[PBE0@PBE] Sb2Se2Te (R3m), under +2% of biaxial strain in the (0001) plane: calculated widest gap near the Fermi level = 0.898 eV, calculated gap between filled and empty levels = 0.898 eV
[PBE+rVV10L] LiNbO3-type zinc metatitanate (R3c), Al substituting for Zn, 12.5% Al: calculated widest gap near the Fermi level = 2.858 eV, calculated gap between filled and empty levels = 0.000 eV [observed: undoped ZnTiO3 (R-3): band gap = 3.06 eV]
[r2SCAN0] Sc2H3P3O9 (P6_3/m): calculated widest gap near the Fermi level = 7.869 eV, calculated gap between filled and empty levels = 7.869 eV
[optB88-vdW] t-zirconium dioxide, neutral O vacancy, 24-atom cell: calculated widest gap near the Fermi level = 2.787 eV, calculated gap between filled and empty levels = 1.080 eV [observed: undoped ZrO2 (tetragonal, P42/nmc): band gap = 5.8 eV]
[DFT (PBEsol)] GeSi7 (Amm2), neutral Li interstitial, 32-atom cell: calculated widest gap near the Fermi level = 0.371 eV, calculated gap between filled and empty levels = 0.000 eV
[DFT (PBEsol)] cristobalite-type BPO4 (I-4), Sn substituting for B, 1 in 8: calculated widest gap near the Fermi level = 3.264 eV, calculated gap between filled and empty levels = 0.282 eV
[rSCAN] GeSi15 (Amm2): calculated widest gap near the Fermi level = 0.728 eV, calculated gap between filled and empty levels = 0.728 eV
[HSE06@PBE] Ga2TeSe (P3m1): calculated widest gap near the Fermi level = 0.930 eV, calculated gap between filled and empty levels = 0.930 eV [observed: GaTe0.5Se0.5 (alloy, monoclinic, C2/m): band gap = 1.8 eV (nanostructure, photoluminescence)]
[DFT (PBEsol)] rutile stannic oxide (P4_2/mnm), under +2% of biaxial strain in the (001) plane: calculated widest gap near the Fermi level = 0.735 eV, calculated gap between filled and empty levels = 0.735 eV [observed: unstrained SnO2 (rutile, P42/mnm): band gap = 3.7 eV (0 K)]
[DFT (LDA)] GeSi2N4 (Pm), neutral N vacancy (site 8 of 8), 28-atom cell (remark: doubtful): calculated widest gap near the Fermi level = 1.716 eV
[PBE0] zinc blende SiGe: calculated widest gap near the Fermi level = 2.026 eV, calculated gap between filled and empty levels = 2.026 eV [observed: Si0.5Ge0.5 (alloy, amorphous): optical gap = 1.45 eV (film, hydrogenated a-Si,Ge:H, about 50 at.% Ge, glow discharge, Tauc plot)]
[DFT (PBE)] SiO2 (C2), neutral Si vacancy (site 2 of 3), 24-atom cell: calculated widest gap near the Fermi level = 4.408 eV, calculated gap between filled and empty levels = 0.023 eV [observed: undoped SiO2 (amorphous): band gap = 8.8 eV (photoconductivity threshold taken as the gap)]
[r2SCAN+D3(BJ)] Hf12As2S19Se3 (P1), far pair: calculated widest gap near the Fermi level = 0.792 eV, calculated gap between filled and empty levels = 0.000 eV
[mBJ] HfZrO4 (HZO) (Pc), neutral Hf-on-Zr antisite defect, 24-atom cell: calculated widest gap near the Fermi level = 5.121 eV, calculated gap between filled and empty levels = 5.121 eV
[DFT (LDA)] CdZnSe2 (R3m): calculated widest gap near the Fermi level = 0.493 eV, calculated gap between filled and empty levels = 0.493 eV [observed: CdZnSe2 (alloy, F-43m): band gap = 2.1 eV (experimental value quoted from Adachi's 2009 compilation)]
[PBE0] HfSnO4 (P-421m), neutral Hf vacancy, 48-atom cell: calculated widest gap near the Fermi level = 2.755 eV, calculated gap between filled and empty levels = 1.159 eV, net spin moment of the cell = 4 μB, largest spin moment on one atom = 0.744 μB
[optB86b-vdW] Mo2SSe3 (P3m1): calculated widest gap near the Fermi level = 0.650 eV, calculated gap between filled and empty levels = 0.650 eV
[DFT (PBE)] wurtzite ZnO (P63mc), F substituting for O, 1 in 18: calculated widest gap near the Fermi level = 0.907 eV, calculated gap between filled and empty levels = 0.000 eV [observed: undoped ZnO (hexagonal, P63mc): band gap = 3.3 eV]
[WC] ZnCd2Se2Te (P3m1): calculated widest gap near the Fermi level = 0.409 eV, calculated gap between filled and empty levels = 0.409 eV
[PBE0@PBE] Sb4Se3Te3 (P-1): calculated widest gap near the Fermi level = 1.135 eV, calculated gap between filled and empty levels = 1.135 eV [observed: Sb2Se1.5Te1.5 (alloy): optical gap = 0.09 eV (optical properties)]
[PBE0@PBE] Mg3ZnS2Te2 (Cmm2), Se substituting for S, 1 in 8: calculated widest gap near the Fermi level = 3.025 eV, calculated gap between filled and empty levels = 3.025 eV
[WC] Ti2Si3C5 (R3m), neutral Ti vacancy (site 1 of 2), 40-atom cell (remark: doubtful): calculated widest gap near the Fermi level = 0.353 eV
[DFT (PBEsol)] Al5As4Sb (Cm), P substituting for As (site 1 of 4), 1 in 12: calculated widest gap near the Fermi level = 0.558 eV, calculated gap between filled and empty levels = 0.558 eV
[HSE06@PBE] ilmenite cadmium metastannate (R-3): calculated widest gap near the Fermi level = 2.434 eV, calculated gap between filled and empty levels = 2.434 eV [observed: band gap = 3.07 eV (ilmenite)]